Fe₃CrO₆ in R3̄ by HSE => average volume per atom 9.9 Å3/atom
LuAg₂ in I4/mmm by r²SCAN => average volume per atom 20.1 Å3/atom
LiEuO₂ in Pnma by r²SCAN => average volume per atom 13.1 Å3/atom
LiIrB in P6₃/mmc, no spin by r²SCAN => average volume per atom 13.8 Å3/atom [measured: LiIrB (Fddd): volume 12.21 Å³/atom (diffraction)]
KZrTi₂O₆ in P2₁ by r2SCAN+U => average volume per atom 11.5 Å3/atom
Sr₂Fe(CN)₂ in Amm2 by r²SCAN => average volume per atom 15.7 Å3/atom
Sr2FeRhO6 in I4/mmm by r2SCAN+U => average volume per atom 12.1 Å3/atom
CrMnSb₂ in Pmma by GGA-PBE => average volume per atom 20.2 Å3/atom